Calculated properties

crystal	symmetry	system	observed	theory	remark	result
cubic ZrAuGa	F4̄3m	-	-	PBEsol on HSE06 bands + SOC	doubtful	direction-averaged hole drift mobility at room temperature 68.96 cm²/(V s)
cubic antiperovskite Ca3GeO	Pm-3m	at 2 GPa	Ca3GeO (Imma) at ambient pressure: band gap = 0.8 eV (powder, diffuse reflectance)	SOGGA11	-	calculated direct band gap 0.444 eV
rhombohedral ScZn₃InO₆	R3m	-	-	DFT-PBEsol	-	volume 12.4 Å³/atom
BaSrSe2O8	R-3	-	-	MS-PBEl	-	m_e* 0.60 mₑ
Sr2AuAl	R3m	-	-	HISS+SOC	-	volume 36.2 Å³/atom
tetragonal Sr₄Sb₂O	I4mm	-	-	DFT-PBEsol	-	volume 29.7 Å³/atom
delafossite PdCoO₂	R3̄m	P = 7.5 GPa	PdCoO2 (R-3m) at ambient pressure: plasma energy = 0.285 eV (single crystal, along c, 295 K, polarized reflectance)	DFT-PBEsol	doubtful: two programs disagree under PBEsol	Drude ħω_p (c-axis component) 0.288 eV; ρ_0 × λ (∥ c) 3041 10⁻¹⁶ Ω m²
ZrTiTe6	Pm	-	-	optPBE-vdW	-	volume 29.7 Å³/atom